| compound | symmetry | system | theory | remark | result | experiment |
|---|---|---|---|---|---|---|
| Co3S4 | Fd-3m | Te substituting for S, 12.5% Te | rSCAN | - | DOS within ~0.4 eV of E_F 0.593 states/eV per atom | - |
| MgZnCdO3 | Cm | - | r²SCAN | doubtful: it includes the strain energy of another functional's geometry | mixing energy relative to MgZn2O3 and MgCd2O3 in the Cm structure 7.284 meV/atom | - |
| Fe2CoPt | Cmcm, #63 | (001) surface, film thickness 6.1 Å | WC | - | total magnetic moment per atom 2.10 μB/atom | - |
| WOs2Al | Fm-3m, #225 | substitutional germanium on the aluminum site, site fraction 1/8 | GGA-PBE | - | ΔE_sub 1.79 eV | - |
| La4HfZr2O12 | R-3, #148 | - | r²SCAN | doubtful: it includes the strain energy of another functional's geometry | mixing energy relative to La4Zr3O12 and La4Hf3O12 in the R-3 structure -1.916 meV/atom | - |
| TaMoS2Te2 | P-6m2, #187 | substitutional vanadium on the tantalum site, site fraction 1/4 | PBE+D3(BJ) | - | unit cell dimension a 3.292 Å; c 13.17 Å; avg. dopant–NN distance (6 neighbors) 2.724 Å; relative variation of the volume per atom 0.009 % | - |
| FeCo2 | P-3m1, #164 | - | GGA-PBE | doubtful: it includes the strain energy of another functional's geometry | ΔE_f 0.06 eV atom⁻¹ | - |
| FeB-type HfSi | Pnma, #62 | (100) surface, film thickness 13.7 Å | DFT-LDA | - | WF 3.08 eV | - |
| Hf2TiC3 | Immm, #71 | - | PW91 | doubtful: it includes the strain energy of another functional's geometry | ΔE_f -0.94 eV atom⁻¹ | - |
| NiCO3 | R-3c, #167 | substitutional chromium on the nickel site, site fraction 1/8 | GGA-PBEsol | doubtful: the moment doesn't fit the electron count, so bands are partly filled on this k-mesh | total spin magnetic moment of the cell 1.623 μ_B; maximum local spin moment 2.857 μ_B | - |
| Mg4GaBi | R-3m, #166 | (11-20) surface, film thickness 4.7 Å | GGA-PBE | - | E_vac − E_CBM 3.04 eV | - |
| NbNiSi | F-43m, #216 | (110) surface, film thickness 9.8 Å | DFT-LDA | - | theoretical bandgap energy 0.00 eV | - |
| NbSiAs | - | film, in (100) orientation,, roughly 10 Å in thickness, outermost As sites occupied by Sn | GGA-PBEsol | - | DOS within ~0.2 eV of E_F 0.503 states/eV per atom | - |
| CsInI2 | P-3m1 | (10-10) surface, 9.0 Å film | GGA-PBE | - | E_vac − E_CBM 2.59 eV | - |
| SnZn2O3 | Cm, #8 | - | GGA-PBE | - | ρ_calc 5.639 g/cc; mean NN distance 2.035 Å; unit cell dimension a 13.04 Å; lattice constant b 3.350 Å; c 8.437 Å; β (conventional cell) 108.1 deg | - |
| zincblende ZnS | - | (110) surface, film thickness 11.4 Å | r²SCAN | - | mean NN distance 2.288 Å; height difference between the highest and lowest nuclei in the film 9.792 Å; shortest interatomic contact 2.251 Å | - |
| Al3Ga5Te2Se3S3 | P3m1, #156 | - | PET-OMat-S+D3(BJ) (machine-learned potential) | - | bulk modulus 31 GPa | - |
| BaSrNb2O6 | Fm-3m | neutral Nb vacancy, 30-atom cell | GGA-PBEsol | - | mean outward relaxation of the nearest neighbours around the defect 0.143 Å; maximum displacement of a host atom from its unrelaxed position 0.465 Å | - |
| GaBP2 | P3m1 | (11-20) surface, 5.2 Å film | PBE+D4 | - | E_vac − E_CBM 5.26 eV | - |
| Bi2Te3 | - | neutral tellurium vacancy defect (6-fold site) in a sheet, 35-atom supercell, Bi-rich conditions | PET-OMat-S+D3(BJ) (machine-learned potential) | - | ΔE_f 1.91 eV | - |
| SnPbSi2S6 | R3, #146 | - | WC | doubtful: it includes the strain energy of another functional's geometry | mixing energy relative to PbSiS3 and SnSiS3 in the R3c structure 1.043 meV/atom | - |
| Ti4Pt4SnPb3 | P-43m | - | MACE-MPA-0 (machine-learned potential) | - | atomic volume 21.0 Å^3/atom | - |
| Bi2Sb2SeTe5 | Cm, #8 | - | SevenNet-l3i5+D3(BJ) (machine-learned potential) | - | lowest zone-centre optic mode frequency (negative when imaginary) 32.17 cm⁻¹ | - |
| AuCuSb | Pmm2 | (010) surface, 14.7 Å film | GGA-PBEsol | - | γ_surf 0.75 J m⁻² | - |
| Ag | Fm-3m, #225 | - | RPBE | - | atomic volume 18.6 Å^3/atom | volume = 17.05 Å³/atom (293 K, diffraction) |
| spinel CdIn2O4 | Fd-3m, #227 | - | GGA-PBE | - | frequency of the highest optical mode at Γ in the computed cell 560.4 cm⁻¹ | - |
| zincblende AlAs | F-43m, #216 | (110) surface, film thickness 8.1 Å | r²SCAN | - | theoretical bandgap energy 1.52 eV | bulk AlAs (F-43m): band gap = 2.16 eV (298 K) |
| TiW7 | P2/m, #10 | substitutional zirconium on the titanium site, site fraction 1/4 | GGA-PBE | - | ΔE_sub 0.78 eV | - |
| K5Sr2Bi3 | I4/mmm, #139 | (100) surface, film thickness 11.5 Å | GGA-PBEsol | - | γ_surf 0.33 J m⁻² | - |
| PbCdSSe | R3m | - | GGA-PBE | - | theoretical direct gap E_g,dir 1.374 eV | - |
| wurtzite AlP | P63mc | neutral F interstitial, 36-atom cell, P-rich | GGA-PBEsol | - | ΔE_f -2.06 eV | - |
| SnSi2O6 | C2, #5 | - | r²SCAN | - | ΔE_f -2.49 eV atom⁻¹ | - |